crystal	symmetry	case	method	remark	result	experiment
trigonal TiSi₃O₈	P3m1, #156	(101̄0) in-plane biaxial strain of +3%	r²SCAN	doubtful	total energy per atom referenced to zero strain 20.16 meV atom⁻¹	-
monoclinic ordered W₀.₂₅Mo₀.₇₅O₃	Pm, #6	ε_biax = -1.5% in the (001) plane, all other strains zero	GGA-PBE	-	calculated direct gap Eg,dir 1.972 eV	-
AlGa2Sb3	Imm2	at 8 GPa	GGA-PBEsol	-	average volume per atom 25.7 Å³/atom	-
hexagonal tin	P6₃/mmc, #194	-	GGA-PBEsol	-	mass density 5.657 g/cm3; mean nearest-neighbour (NN) spacing 2.824 Å; unit cell dimension a 4.616 Å; unit cell dimension c 15.10 Å; ⟨d⟩ from the Sn site to its 4 NNs 2.829 Å	Sn (body-centred tetragonal, I41/amd): density = 7.28 g/cm³
orthorhombic ordered AlAs₀.₂₅Sb₀.₇₅	Cmmm, #65	-	r²SCAN	-	average volume per atom 20.9 Å³/atom	-
cubic Ba₂CoWO₆	Fm3̄m, #225	(001) in-plane biaxial strain of +0.75%	GGA-PBEsol	-	average volume per atom 13.0 Å³/atom	unstrained Ba2CoWO6 (Fm-3m): volume = 13.30 Å³/atom (diffraction)
orthorhombic SnPbZrTiO₆	Pmm2, #25	-	GGA-PBE	-	hole effective mass (harmonic mean over directions) 0.489 m₀	-
trigonal BiVS₂Se₂	P3m1, #156	-	PBE+D3(BJ)	-	magnetic moment per atom 0.14 μB/atom	-